Computed values

tetragonal Ag1 Pd2 W1 (P4/mmm, No. 123), ε_biax = -0.75% in the (001) plane | GGA-PBEsol | volume 15 Å³/atom
Lu2InSn3O6 (C2/m) | N12 | volume 16 Å³/atom
cubic Ga2 Li1 Rh1 (Fm-3m, No. 225) | GGA-PBEsol | volume 13 Å³/atom; vs measured: volume 13.55 Å³/atom (diffraction)
cubic Al1 O4 V1 (F-43m, No. 216), ε_biax = -1% in the (001) plane | CHGNet 0.3.0 (machine-learned potential) | volume 22 Å³/atom
monoclinic Al1 O4 P1 (P2₁, No. 4), ε_biax = -2.4% in the (001) plane | r²SCAN | volume 15 Å³/atom; vs measured: unstrained Al1 O4 P1 (P3121): volume 12.86 Å³/atom (diffraction)
orthorhombic S4 Sc1 Zn3 (Cmmm, No. 65) | N12 | volume 16 Å³/atom
BaSnO3 (R-3c) | MS-PBEl | volume 14 Å³/atom; vs measured: BaSnO3 (Pm-3m): volume 13.87 Å³/atom (diffraction)
tetragonal Au2 Sn1 Y1 (I4/mmm, No. 139) | r2SCAN+SOC | volume 21 Å³/atom
rhombohedral Cl3 Ge1 Na1 (R3c, No. 161) | vdW-DF2 | volume 28 Å³/atom
Be2Hg2Se3Te (R3m) | r²SCAN | volume 24 Å³/atom
Zr3S5Te (P3m1) | optB88-vdW | volume 24 Å³/atom
tetragonal Cs1 K2 O4 P1 (I-42m, No. 121), pressure: 5 GPa | vdW-DF3-opt2 | volume 17 Å³/atom